Simulation summary

Formula; Space group; Case; Functional; Result; measured
Cs4Mn3F12; Cmmm; -; r2SCAN+U; "ρ_calc 4.59 g/cm^3; formation energy with respect to competing phases 8 meV atom⁻¹"; -
PbGe2O6; P312; -; HSE06 hybrid DFT; theoretical energy gap 1.3 eV; -
AsSeI; P3m1; -; r2SCAN+rVV10; net magnetization 0.0 Bohr magnetons per atom; -
NaLiSc2O4; Imma; -; r2SCAN meta-GGA; net magnetization 0.0 Bohr magnetons per atom; -
CuP2; P21/c; -; HSE06 hybrid DFT; "theoretical minimum direct energy gap 1.60 eV; ρ_calc 4.29 g/cm^3; formation energy with respect to competing phases -40 meV atom⁻¹"; density 4.2 g/cm³ (CuP2 type, 298 K)
MnCuP; Pnma; -; r2SCAN+rVV10; net magnetization 0.0 Bohr magnetons per atom; -
Sm5CuBi3; P-62m; -; r2SCAN meta-GGA; cell volume per atom 28 Å^3/atom; -
TiMoC2; I41/amd; -; r2SCAN meta-GGA; E_f -0.5 eV per atom; -
A15 V3Sn; Pm-3n; spin polarization neglected; r2SCAN meta-GGA; "shear modulus μ 26 GPa; Young's modulus E 75 GPa"; -
Th2RhAuPb2; P63mc; -; r2SCAN meta-GGA; cell volume per atom 27 Å^3/atom; -
AsCl6; R-3m; -; r2SCAN+D4; E_f -0.5 eV per atom; -
CsBaCl3; I4/mcm; -; r2SCAN0; net magnetization 0.0 Bohr magnetons per atom; -
WNiBe; Pnma; -; r2SCAN meta-GGA; cell volume per atom 11 Å^3/atom; -
CsInSe2; C2/c; -; GGA-PBE; "ρ_calc 4.12 g/cm^3; formation energy with respect to competing phases 28 meV atom⁻¹; cohesive energy Ec 3.00 eV per atom"; -
alpha-LiMgP; -; -; r2SCAN meta-GGA; net magnetization 0.0 Bohr magnetons per atom; -
BrF2; P1; -; derived from diffusion Monte Carlo on cohesion (with LDA's fixed nodes, against r2SCAN+rVV10); decrease in E_coh on going to DMC 0.29 eV per atom; -
Al2B3O6N; R3m; -; r2SCAN meta-GGA; "ρ_calc 3.22 g/cm^3; formation energy with respect to competing phases 175 meV atom⁻¹; cohesive energy Ec 6.50 eV per atom"; -
MnV5O6; P-3m1; -; r2SCAN+U; E_f -2.1 eV per atom; -
BaCa2P2; I4/mmm; -; r2SCAN meta-GGA; E_f -1.2 eV per atom; -
KBe2F5; I-42m; -; r2SCAN+rVV10; net magnetization 0.0 Bohr magnetons per atom; -
AuTcCl6; P-1; -; r2SCAN meta-GGA; "maximum atomic magnetic moment μ_max 1.81 μB; magnetic polarization J 0.00 T; energy of the lowest non-ferromagnetic order relative to the ferromagnetic state -8 meV per magnetic atom"; -
RhPd4Pt3; R-3m; -; GGA-PBE; cell volume per atom 15 Å^3/atom; -
KNbS2; P63/mmc; -; HSEsol; cell volume per atom 19 Å^3/atom; volume 19.65 Å³/atom (diffraction)
TiCu4Te2; R-3m; -; rev-vdW-DF2; "ρ_calc 7.16 g/cm^3; formation energy with respect to competing phases 262 meV atom⁻¹; electronic density of states at the Fermi level N(EF) 0.45 per eV per atom"; -